Calculations on OsRuSi₃ (Pbcn) with DFT-HSE06 yield a calculated energy band gap of 1.17 eV.
With rev-vdW-DF2, we obtain for magnesite (magnesium carbonate) a volume of 9.4 Å^3/atom. Measurements on MgCO3 (R-3c) find a volume of 9.31 Å³/atom (297 K, diffraction).
With DFT-r2SCAN, we obtain for Cd₂LuNaTe₄ (P-3m1) a magnetic moment of 0.00 μB per atom.
With Boltzmann equation in r²SCAN+U, we obtain for Na2CuAuO4 (P2/m) (temperature: 300) a Tr(κph)/3 at room temperature from the phonon Boltzmann equation at the r2SCAN+U level of 12.45 W m⁻¹ K⁻¹, a smallest eigenvalue of the κ_lat tensor (r2SCAN+U, T = 300 K) of 3.16 W m⁻¹ K⁻¹, a ratio of the largest to the smallest principal lattice thermal conductivity at room temperature in r2SCAN with a Hubbard U correction of 8.9, a mode-averaged phonon linewidth normalized by frequency at room temperature in r2SCAN with a Hubbard U correction of 2.6 % and a coherence fraction κC/κL at room temperature (r2SCAN+U, BTE) of 2.81 %.
Calculations on Ta₂CN (P4/mmm) with DFT-r2SCAN yield a magnetic moment of 0.00 μB per atom.
With DFT-r2SCAN, we obtain for W₂B (tungsten hemiboride) (I4/mcm) a heat of formation of -0.27 eV atom⁻¹. As measured, it has a formation enthalpy of -87 kJ/mol (single crystal).
With DFT-r2SCAN, we obtain for GaHg₂Ag₂AsSe₆ (Cm) a magnetic moment of 0.00 μB per atom.
With Boltzmann equation in r²SCAN+U, we obtain for W₂NiO₆ (P4₂/mnm) (temperature: 300) a mean relative phonon linewidth at room temperature (BTE, r2SCAN+U) of 1.91 % and a coherence fraction κC/κL at room temperature (r2SCAN+U, BTE) of 3.82 %.
Calculations on Be₁₂SiB₆ (Cm) with DFT-r2SCAN yield a transparency bandwidth above the lowest plasmon energy of 0.00 eV, a width of the photon-energy range with indefinite permittivity of 0.00 eV, a CIE 1976 a,b chroma of 50, a L* of 55, a color coordinate a* of 48 and a b* (yellowness/blueness) of 13.
With DFT-r2SCAN, we obtain for Zn₄Cu₄Ni (I4/mmm) a volume of 12.2 Å^3/atom.
With DFT-HSE06, we obtain for BiTlBa (F-43m) a calculated energy band gap of 0.78 eV.
Calculations on tetragonal lutetium lithium fluoride (temperature: 300) with DFT-HSE06 yield a component of the lattice thermal conductivity tensor along c at room temperature (DFT-HSE06, BTE) of 5.45 W m⁻¹ K⁻¹. Measurements on it find a thermal conductivity of 6.3 W/(m K) (scheelite, single crystal, along c, undoped).
Calculations on ordered Hf₀.₅Ti₁.₅NbSb (Pmm2) with DFT-PBEsol yield a heat of formation of -0.35 eV atom⁻¹.
Calculations on ZnAuMg (P4/nmm) with DFT-r2SCAN yield a heat of formation of -0.39 eV atom⁻¹.
Calculations on TiZr₅Hf₆Ba₁₂O₃₆ (C2/m) with DFT-HSE06 yield a calculated energy band gap of 4.39 eV.
With r²SCAN+U, we obtain for Mo₃V₂O₁₄ (P2/c) a calculated energy band gap of 1.72 eV.
Calculations on hexagonal GaTe (P63/mmc) with DFT-r2SCAN yield a λ (r2SCAN, electron doping of 0.05 e/atom) of 0.41, an Allen-Dynes logarithmic average frequency ωln for n-type doping of 0.05 carriers per atom, calculated with r2SCAN of 8.8 meV, an anisotropic Tc at a doping of 0.05 electrons per atom (r2SCAN) of 0.5 K and a SC transition temperature (r2SCAN, electron-doped, 0.05 e⁻/atom) of 0.4 K.
Calculations on Pd₂TiSrSb₂ (I-42d) with DFT-r2SCAN yield a G of 37 GPa and a Young's modulus of elasticity of 98 GPa.
With DFT-r2SCAN, we obtain for the (001) face of Li₂Si₂O₅ (LS2) (Pbcn) a surface energy of 0.48 J m-2.
With DFT-PBEsol, we obtain for Bi₃Yb₄ (I-43d) a density ρ of 10.63 g/cc and a DOS at EF of 1.86 per eV per atom.
With r²SCAN+rVV10, we obtain for MoTe₂ (molybdenum(IV) telluride) (Pmn2₁) a magnetic moment of 0.00 μB per atom.
Calculations on SnVO2 (R-3m) with DFT-r2SCAN yield a volume of 13.5 Å^3/atom.
Calculations on the (102) surface of LiBTe2 (I-42d) with DFT-r2SCAN yield a surface energy of 0.32 J m-2.
With DFT-HSE06, we obtain for LaYO3 (R-3) a magnetic moment of 0.00 μB per atom.